Compound, Symmetry, System, Theory, Remark, Result, experimental value
clinopyroxene NaInGe₂O₆, -, "neutral oxygen vacancy (3-fold site), 40-atom simulation cell", LDA, -, calculated widest gap in the density of states around E_F 2.205 eV; calculated energy gap between occupied and unoccupied states 2.205 eV, -
LiLa2FeO6, R-3, "S substituting for O, 1 in 24", PBEsol, not the ground state, calculated widest gap in the density of states around E_F 0.386 eV; calculated energy gap between occupied and unoccupied states 0.386 eV, -
orthorhombic LiH₂AsOF₆, "Imma, orthorhombic", "neutral hydrogen vacancy, 44-atom simulation cell", DD-RSH-CAM, doubtful, calculated widest gap in the density of states around E_F 10.44 eV, -
CaSnN2, R-3m, "neutral Ca-on-Sn antisite, 28-atom cell", PBEsol+D3(BJ), "doubtful: the moment doesn't fit the electron count, so bands are partly filled on this k-mesh", calculated widest gap in the density of states around E_F 1.673 eV; calculated energy gap between occupied and unoccupied states 0.000 eV, undoped CaSnN2 (R-3m): band gap 2.3 eV (UV-vis diffuse reflectance)